DFT results

Crystal, Space group, System, Theory, Remark, Result, observed
Zr2Mo3Ir intermetallic, "P63/mmc, #194", -, r2SCAN, -, DOS within ~0.4 eV of EF 0.767 states/eV per atom, -
Sc3Si5 (scandium silicide), "P31m, #157", "neutral silicon self-interstitial, calculated in a cell of 24 atoms", r2SCAN, -, maximum change in position of a host atom 0.303 Å, -
ScCr2Ga4, I4/mmm, "(101) surface, 11.8 Å film", r2SCAN, "doubtful: the cells may be in different spin or electronic states, so their differences needn't come from the stated change", net magnetization 0.33 Bohr magnetons per atom, -
TbAl3B4O12, R32, -, B3LYP, -, calculated ε(lowest unoccupied) − ε(highest occupied) 5.856 eV; maximum local spin moment 5.881 μB, -
Hf4NbS10, C2/m, "Sb substituting for S (site 3 of 5), 1 in 30", r2SCAN+D3(BJ)-ATM, "doubtful: the cells may differ in a second way, such as a distortion that only some of them made, so their differences needn't come from the stated change", DOS within ~0.4 eV of EF 0.147 states/eV per atom, -
Mg4CuGa intermetallic, "I422, #97", "indium substituting for magnesium, 1/16 substitution", r2SCAN+SOC, -, DOS within ~0.4 eV of EF 0.351 states/eV per atom, -
KC2N2I, C2/m, "neutral N vacancy, 24-atom cell, from the pure elements", HSE06, doubtful: it includes the strain energy of another functional's geometry, defect formation enthalpy ΔHf 4.41 eV, -
Sr2Mn3As2O2, "I4/mmm, #139", -, PET-OMat-S (machine-learned potential), -, atomic volume 19.5 Å³/atom, -
RuCo2Ni2Al5 intermetallic, "P4mm, #99", "(1 1 0) slab, d_slab = 4.1 Å", PBEsol, -, net magnetization 0.08 Bohr magnetons per atom, -
Ta5Mo intermetallic, "P4/mmm, #123", "(1 1 0) slab, d_slab = 4.6 Å", r2SCAN, -, ⟨dNN⟩ 2.653 Å; geometric slab thickness excluding atomic radii 2.276 Å; smallest interatomic separation 2.608 Å, -
MgTi2Nb intermetallic, "P4/mmm, #123", -, PBEsol+DMFT, -, largest lasting magnetic moment of any d shell in the paramagnetic regime 0.224 μB; instantaneous d-shell moment (maximum over sites) 1.763 μB; mass enhancement factor 1.189, -
EuAu2Ge2 (europium gold germanide), "I4/mmm, #139", "(1 0 0) slab, d_slab = 8.8 Å", HSE06, doubtful, DOS within ~0.2 eV of EF 0.325 states/eV per atom, -
ordered In0.2Al0.8N, "I-4, #82", -, HSE06, -, calculated maximum gap around the Fermi energy 4.158 eV; calculated ε(lowest unoccupied) − ε(highest occupied) 4.158 eV, "In0.2Al0.8N (alloy, P63mc): band gap = 4.24 eV (film, along c, 300 K, spectroscopic ellipsometry)"
Ag5Cu2 intermetallic, "C2/m, #12", "(1 0 0) slab, d_slab = 14.2 Å", PBEsol, -, E_vac − EF 4.41 eV, -
Ca5Ir3O12 (calcium iridium oxide), "P-62m, #189", "gallium substituting for calcium (6-fold site), 1/10 substitution", r2SCAN+SOC, -, DOS within ~0.4 eV of EF 0.394 states/eV per atom, -
La2MnIr3Si4 (lanthanum manganese iridium silicide), "C222, #21", "arsenic substituting for silicon (site 3 of 3), 1/12 substitution", PBEsol+DMFT, -, largest lasting magnetic moment of any d shell in the paramagnetic regime 2.646 μB; instantaneous d-shell moment (maximum over sites) 3.035 μB, -
YCo2Zn intermetallic, "R3m, #160", -, mBEEF, -, net magnetization 0.68 Bohr magnetons per atom, -
Fe6PtPdNi2 intermetallic, "P4mm, #99", -, AM05, -, calculated band gap 0.00 eV, -
α-UO3, "P-3m1, #164", -, N12-SX, -, calculated minimum direct band gap 3.957 eV, UO3 (P21): band gap = 2.17 eV (experimental value quoted from Idriss)
La2Ni4AgP3 (lanthanum nickel silver phosphide), "P-4m2, #115", "neutral missing lanthanum atom, calculated in a cell of 30 atoms", HSE06, -, DOS within ~0.4 eV of EF 0.388 states/eV per atom, -
KZrF5 (potassium zirconium fluoride), "Immm, #71", -, LDA, -, calculated minimum direct band gap 5.981 eV, -
NaLiTe, Pnma, "(010) surface, 6.8 Å film", rSCAN, doubtful: it includes the strain energy of another functional's geometry, γ_surf 0.43 J m⁻², -
half-Heusler LiZnAs, F-43m, "neutral As interstitial, 48-atom cell", rev-vdW-DF2, -, calculated ε(lowest unoccupied) − ε(highest occupied) 0.000 eV, -
Y5CS5, "P-1, #2", -, r2SCAN+SOC, -, DOS within ~0.4 eV of EF 0.201 states/eV per atom, -